DFT results

DFT-r2SCAN gives CaSi2B2O8 (Pnma, No. 62) (on the r2SCAN+rVV10 structure) (remark: of the electrons alone, at long wavelengths) a refractive index n of 1.65 and a birefringence of 0.00447. Measurements on CaSi2B2O8 (Pnma) find a refractive index of 1.633 (danburite, at 589 nm) and a size of the birefringence of 0.006 (danburite, single crystal, at 589 nm, approximate, yellow natural gem).
B3LYP predicts that NaCl-type barium telluride has a lattice constant a of 7.158 Å. In experiments on BaTe (Fm-3m), a = 6.99 Å (rock-salt, 298 K).
r2SCANh predicts that ThO2 (Fm-3m) has a stiffness matrix element C33 of 381 GPa, a stiffness matrix element C44 of 78.3 GPa and a stiffness matrix element C66 of 78.3 GPa. Experiment gives it a C44 of 79.7 GPa (cubic, single crystal, 298 K).
LAK predicts that CeB6 (cerium hexaboride) (Pm-3m, No. 221) has an atomic volume of 10.2 Å³/atom. When it is measured, the volume is 10.14 Å³/atom (298 K, diffraction).
rVV10 gives strontiofluorite (strontium fluoride) an isotropic modulus of rigidity of 33.4 GPa, a polycrystalline Young's modulus E of 86.8 GPa, an isotropic Poisson's ratio of 0.301, a stiffness matrix element C11 of 123 GPa, a stiffness matrix element C12 of 47.8 GPa and a stiffness matrix element C13 of 47.8 GPa. Measurements on it find a shear modulus of 35 GPa (298 K, ultrasonic pulse superposition), a Young's modulus of 89.1 GPa (300 K, Hill average of single-crystal elastic constants), a Poisson's ratio of 0.288 (260 K, Hill average of single-crystal elastic constants), a C11 of 125 GPa (single crystal, 298 K, adiabatic) and a C12 of 44.6 GPa (at room temperature, on a single crystal).
r2SCAN+D4 gives inverse spinel magnesium ferrite (Imma, No. 74) a calculated minimum direct band gap of 1.23 eV.
PBE0 predicts that LaNiC2 (lanthanum nickel carbide) (Amm2, No. 38) has a ΔE_f of -0.31 eV atom⁻¹.
r2SCAN0 gives berthierite (FeSb2S4) a calculated E_gap of 2.85 eV.
DFT (LDA) gives USi3 (uranium trisilicide) (Pm-3m, No. 221) a magnetic moment of 0.00 μ_B/atom.
vdW-DF-cx gives 3R-LaCuO2 a ΔE_f of -2.36 eV atom⁻¹.
HSE06+D3 gives half-Heusler LiCdP a ΔE_f of -0.56 eV atom⁻¹.
DFT-HSE06 predicts that CsTbCdSe3 (Cmcm) (remark: 4f levels left out) has a calculated E_gap of 3.06 eV. When it is measured, the band gap is 2.67 eV (single crystal, (010) face).
HSEsol gives Cs4Ge(P2Se6)2 (Pca21) a lattice constant a of 14.794 Å, a unit cell dimension b of 7.570 Å and a c of 24.644 Å. Measurements on Cs4Ge(P2Se6)2 (Pca21) find a = 14.327, b = 7.62, c = 24.63 Å (293 K, diffraction, on the paper's own axes).
revPBE predicts that TlAsS2 (P21/c) (remark: it relaxed far from the starting structure) has an atomic volume of 36.6 Å³/atom. Measurements on it find a volume of 25.76 Å³/atom (diffraction).
DFT-r2SCAN gives B2 ErAu an atomic volume of 22.1 Å³/atom. Experiment gives it a volume of 21.94 Å³/atom (diffraction).
BEEF-vdW predicts that δ3-molybdenum mononitride has a bulk modulus of 320 GPa. Experimentally, it has a bulk modulus of 335 GPa (hexagonal delta, powder, synchrotron XRD in diamond-anvil cell).